LDA gives a neutral Cu-on-Ga antisite in Mg4CuGa [C2/c] (24-atom cell) a DOS within ~0.4 eV of EF of 0.374 states/eV per atom. PBEsol predicts that cotunnite (plumbous chloride) [Pnma] has a unit cell dimension a of 7.671 Å, a length of lattice vector b of 4.091 Å, a unit-cell edge length c of 9.963 Å, a density of 5.907 g/cm^3, a mean nearest-neighbor separation of 2.888 Å and a separation of the closest pair of atoms of 2.881 Å. When it is measured, a = 7.608, b = 4.525, c = 9.03 Å (on the paper's own axes) and the density is 5.98 g/cm³ (orthorhombic, 298 K). r2SCAN predicts that Pb substituting for Mg in BaMgCu2 [R-3m] (1 in 8) has a unit cell dimension a of 4.547 Å, a unit-cell edge length c of 16.76 Å, an average of the 6 shortest interatomic distances from the doping site of 2.721 Å and a change in cell volume per atom of 0.680 %. HSE06 gives the (0 0 1) SrMgGe surface [Pnma] (16.9 Å thick film) an electron affinity χ of 2.07 eV. r2SCAN predicts that the point defect Ni_{Al} in LiCd2AlSe4 [I-4] (sublattice concentration 1/5) has a calculated largest eigenvalue gap in the neighborhood of the Fermi level of 1.144 eV and a calculated highest occupied to lowest unoccupied eigenvalue gap of 0.671 eV. HSE06 gives Y2LuAu5 [Amm2] a formation enthalpy of -0.84 eV/atom. HSE06 predicts that the (11-20) In3Cu2Co2Sb3 surface [P3m1] (8.3 Å thick film) has a calculated band gap of 0.00 eV. LDA predicts that Ba6Zn2HgIn3 [Immm] has a DOS within ~0.4 eV of EF of 0.716 states/eV per atom. r2SCAN-L gives the (0001) PtNi2Ge4 surface [R-3m] (16.9 Å thick film) a work function φ of 4.13 eV. TM predicts that the (10-10) surface of RhNi3 [P63/mmc] (8.8 Å film) has a work function φ of 4.95 eV. AM05 predicts that the point defect Ti_{Fe} (site 2 of 2) in iron disilicide (FeSi2) [Cmce] (sublattice concentration 1/8) (remark: doubtful: it includes the strain energy of another functional's geometry) has an energy of substitution of 2.28 eV. HSE06 predicts that BaLaTe2 [R-3m] (remark: doubtful) has a DOS within ~0.4 eV of EF of 0.386 states/eV per atom. LDA gives the point defect H_{O} in antifluorite dilithium oxide (sublattice concentration 1/16) (remark: doubtful: the moment doesn't fit the electron count, so bands are partly filled on this k-mesh) a net spin magnetic moment per cell of 0.731 μ_B and a largest single-site spin moment (m_max) of 0.009 μ_B. HSE06 gives the point defect Hf_{La} (next to 2 As, 1 P and 3 Se) in La8As3PSe4 [R-3m] (sublattice concentration 1/16) a DOS within ~0.4 eV of EF of 0.351 states/eV per atom. vdW-DF3-opt2 gives the (100) surface of GaAl2PAs2 [Immm] (3.6 Å film) an electron affinity χ of 4.82 eV. r2SCAN predicts that BaSnS3 [Pm-3m] has a unit cell dimension a of 5.044 Å, a density of 4.558 g/cm^3, a mean nearest-neighbor separation of 2.731 Å and an average distance from S to its 2 nearest neighbors of 2.522 Å. In experiments on BaSnS3 (monoclinic), the density is 4.14 g/cm³ (experimental).